Computed values

DFT-r2SCAN run on ZnRh2In (Fm-3m), keeping the FeRh2In lattice finished: density of states within about 0.2 eV of the Fermi energy = 0.310 states/eV per atom, average electron speed at the Fermi level = 7.007 10⁵ m/s
mBEEF run on ZrPd5 (Cmmm) finished: density of states within about 0.2 eV of the Fermi energy = 0.413 states/eV per atom
DFT-PBEsol run on CsYSTe (R3m) finished: lowest ω_opt(Γ) (< 0 if imaginary) = 55.99 cm^-1, ⟨ε∞⟩ = 6.407, long-wavelength refractive index n∞ averaged over polarisation directions = 2.531, birefringence (ne − no) = -0.329
DFT-r2SCAN run on ordered Cd0.25Mg0.75S0.25Te0.75 (R3m) finished: formation energy = -1.0 eV/atom
GLLB-SC run on RbMgSbI6 (P312), under 6 GPa pressure finished: calculated smallest valence-to-conduction band gap at the same k-point = 3.385 eV
MS-B86bl run on Ca2LaRuO6 (P-1), keeping the Ba2LaRuO6 lattice finished: max. atomic spin moment ms = 2.093 Bohr magnetons
DFT-HSE06 run on ordered Ge0.8Sn0.1Si0.1 (Cm) (remark: doubtful: it includes the strain energy of another functional's geometry) finished: formation energy = 0.0 eV/atom
DFT-HSE06 run on MgPt5 (Cmmm), +1.5% uniaxial deformation along [100] finished: density of states within about 0.2 eV of the Fermi energy = 0.508 states/eV per atom, strain energy = 2.072 meV per atom, uniaxial stress σ (positive in tension) = 2.786 GPa
DFT (LDA) run on KCa2InBr6 (R3) finished: volume = 32 Å3/atom
PET-OMAD-S (machine-learned potential) run on ZnGa4P4S (R3m) finished: formation energy = -0.5 eV/atom
rSCAN run on Sr4PbS5 (I4/mmm) (remark: doubtful: it includes the strain energy of another functional's geometry) finished: formation energy = -2.1 eV/atom
SevenNet-0 (machine-learned potential) run on potassium metagallate (I-42d) finished: compression modulus = 61 GPa
DFT-HSE06 run on ordered AgIn0.5Ga0.5O2 (R-3m), 1/1 SL finished: calculated Eg = 1.7 eV
DFT-PBEsol run on Ga2Al2N3P (P3m1) finished: compression modulus = 148 GPa
DFT-PBEsol run on Mn5FeAl3 (Fmm2) finished: formation energy = -0.3 eV/atom
DFT-PBEsol run on LaYTl2Te2S2 (P2/m) (remark: doubtful: the cell and its end members may not have kept one structure) finished: enthalpy of mixing ΔH_mix from the P2/m end members LaYTl2S4 and LaYTl2Te4 = 78.81 meV per atom
MACE-MPA-0 (machine-learned potential) run on D022 VPt3 (I4/mmm), biaxial ε∥ = +1%, (100) plane finished: lowest ω_opt(Γ) (< 0 if imaginary) = 91.32 cm^-1
DFT-r2SCAN run on ordered Sn0.5Ge0.5 (Cm) finished: volume = 27 Å3/atom
SevenNet-l3i5 (machine-learned potential) run on ordered Cd0.5Zn0.5AlInO4 (Cm) finished: volume = 12 Å3/atom
DFT (LDA) run on ordered Rb1.25K0.75S (Pm) finished: formation energy = -1.2 eV/atom
HSE06+D3(BJ) run on HfZrTiTe6 (P3m1) finished: formation energy = -1.0 eV/atom
r²SCAN+D3(BJ) run on HfTe2S (P21/m) finished: average distance from the Hf site to its 2 nearest neighbors = 2.570 Å
Stillinger-Weber (force field) run on ordered HgSe0.25S0.75 (P-43m) finished: enthalpy of mixing ΔH_mix from the F-43m end members HgSe and HgS = 2.907 meV per atom
rVV10 run on NSe (C2/c), at 2 GPa finished: volume = 17 Å3/atom
vdW-DF-cx run on LaSb2O4Br (P4/mmm) finished: Debye temperature ΘD from the average sound velocity = 331.8 K
DFT-PBEsol run on NbRh3 (Pm-3m), -3% biaxial strain in the (111) plane finished: volume = 14 Å3/atom; vs experimental value: unstrained NbRh3 (Pm-3m): volume = 14.34 Å³/atom (diffraction)
DFT-PBEsol run on ditantalum nitride (P63/mmc), keeping the Re2N lattice finished: calculated Eg = 0.0 eV; vs experimental value: unstrained Ta2N (hexagonal, P63/mmc): band gap = 0 eV (metallic, no gap)
GLLB-SC run on BaCaPBr (R3m) finished: conduction-band effective mass = 0.54 m0
DFT (LDA) run on In2SSe2 (Cm) (remark: doubtful: it includes the strain energy of another functional's geometry) finished: formation energy = -0.5 eV/atom
rVV10 run on gamma-SeO2 (Pmc21) (remark: without LO-TO splitting) finished: top zone-centre optical mode = 862 cm^-1
HISS run on NiSnO2 (P63/mmc) (remark: not the ground state) finished: net magnetic moment μ = 0.5 Bohr magnetons per atom
r²SCAN+D4 run on ordered Ga0.5Al0.5As0.5Sb0.5 (P3m1), biaxial ε∥ = -1.2%, (0001) plane finished: calculated smallest valence-to-conduction band gap at the same k-point = 0.825 eV